Simulation summary

crystal & symmetry & case & method & remark & result & experimental value \\
\hline
Re3OsN & P-6m2 & - & r²SCAN & - & ρ$_{calc}$ 20.14 g/cm³; energy above the lowest-energy combination of other phases 27 meV per atom; cohesive energy of the solid 7.18 eV per atom; DOS at the Fermi level 0.43 per eV per atom & - \\
monoclinic Sr$_{3}$Ti$_{2}$VN$_{6}$ & P2$_{1}$/m & - & GGA-PBEsol & - & ρ$_{calc}$ 4.90 g/cm³; energy above the lowest-energy combination of other phases 56 meV per atom; DOS at the Fermi level 0.16 per eV per atom & - \\
Ca3Sb & I4/mmm & - & r²SCAN & - & volume 35 Å3/atom & - \\
orthorhombic FePd$_{2}$ & Fddd & - & r²SCAN & - & volume 14 Å3/atom & - \\
triclinic Sr$_{2}$Zn$_{2}$SiN$_{4}$ & P$\bar{1}$ & - & r²SCAN & - & volume 16 Å3/atom & - \\
NiAs-type VTe & P63/mmc & - & HSE & - & volume 23 Å3/atom & volume 20.61 Å³/atom (diffraction) \\
orthorhombic Au$_{2}$Ge & Imma & spin-unpolarized & r²SCAN & - & volume 20 Å3/atom & - \\
monoclinic Cu$_{2}$TiO$_{5}$ & C2/c & - & r²SCAN & - & ρ$_{calc}$ 5.29 g/cm³; energy above the lowest-energy combination of other phases 143 meV per atom; cohesive energy of the solid 4.83 eV per atom & - \\
trigonal Ni$_{2}$Al$_{2}$Si & P$\bar{3}$m1 & - & r²SCAN & - & theoretical band-gap energy 0.0 eV & - \\
tetragonal Mg$_{2}$NiRh$_{5}$B$_{2}$ & P4/mbm & - & r²SCAN & - & net spin moment 0.1 Bohr magnetons per atom & - \\
orthorhombic InTaF$_{8}$ & Fmm2 & - & r²SCAN+rVV10 & - & net spin moment 0.0 Bohr magnetons per atom & - \\
hexagonal Ni$_{4}$Sb$_{3}$Te$_{2}$ & P6$_{3}$/mmc & - & r²SCAN & - & G-modulus 22 GPa; modulus of elasticity 58 GPa & - \\
tetragonal Zr$_{2}$PtIn$_{2}$ & I4$_{1}$/amd & - & r²SCAN & - & volume 22 Å3/atom & - \\
monoclinic TiMo$_{4}$Ga$_{2}$ & Pm & - & r²SCAN & - & energy above the lowest-energy combination of other phases 3 meV per atom; DOS at the Fermi level 0.43 per eV per atom & - \\
tetragonal Y$_{4}$Ge & I4/mmm & - & r²SCAN & - & volume 33 Å3/atom & - \\
pyrite-type nickel disulfide & Pa$\bar{3}$ & - & r²SCAN+rVV10 & - & maximum magnetic moment on an individual atom 1.28 μ_B; magnetisation μ$_{0M}$ 0.00 T; energy of the lowest non-ferromagnetic order relative to the ferromagnetic state -92 meV per magnetic atom & ordered moment 1.17 μB (for Ni, 4.2 K, neutron powder diffraction) \\
rhombohedral BaZrSnO$_{5}$ & R3m & - & r²SCAN & - & volume 14 Å3/atom & - \\
orthorhombic copper selenate (CuSeO$_{4}$) & Pnma & - & r²SCAN+U+rVV10 & - & formation energy -0.8 eV per atom & CuSeO4 (phase not stated): formation enthalpy -114.36 kcal/mol (298 K) \\
flinkite (Mn$_{3}$(AsO$_{4}$)(OH)$_{4}$) & - & - & r²SCAN+U & - & formation energy -1.6 eV per atom & - \\
orthorhombic CaCo$_{2}$AlSi$_{2}$ & Pmm2 & - & r²SCAN & - & bulk modulus B$_{0}$ 119 GPa & - \\
tetragonal Fe$_{3}$Rh$_{4}$In & P4/mmm & - & r²SCAN & - & theoretical band-gap energy 0.0 eV & - \\
orthorhombic TiTaC & Pmn2$_{1}$ & - & r²SCAN & - & formation energy -0.7 eV per atom & - \\
rhombohedral Mn$_{2}$CuBe$_{7}$Al$_{2}$ & R$\bar{3}$m & - & GGA-PBEsol & - & volume 9 Å3/atom & - \\
orthorhombic lithium cobalt arsenate & Pnma & - & r²SCAN+U & - & G-modulus 48 GPa; modulus of elasticity 123 GPa & - \\
orthorhombic Hf$_{2}$GeO$_{6}$ & Pbcn & - & r²SCAN & - & theoretical band-gap energy 5.0 eV & - \\
monoclinic Li$_{2}$CuFeO$_{4}$ & P2/c & - & r²SCAN+U & - & G-modulus 64 GPa; modulus of elasticity 162 GPa & - \\
BaFeNiP2 & I-4m2 & - & r²SCAN & - & formation energy -0.9 eV per atom & - \\
trigonal TaW$_{2}$N$_{5}$ & P3m1 & - & r²SCAN & - & ρ$_{calc}$ 13.02 g/cm³; cohesive energy of the solid 6.52 eV per atom & - \\
orthorhombic Y$_{4}$B & Pmma & - & r²SCAN & - & formation energy -0.2 eV per atom & - \\
zinc-blende CoO & F-43m & - & r²SCAN+U & - & formation energy -1.2 eV per atom & CoO (Fm-3m): formation enthalpy -237.9 kJ/mol \\
monoclinic InAlSn & P2 & - & r²SCAN & - & ρ$_{calc}$ 5.45 g/cm³; cohesive energy of the solid 3.03 eV per atom; DOS at the Fermi level 0.33 per eV per atom & - \\
NdFeTe3 & Pnma & - & HSE06+D3 & 4f moments left out & net spin moment 0.6 Bohr magnetons per atom & - \\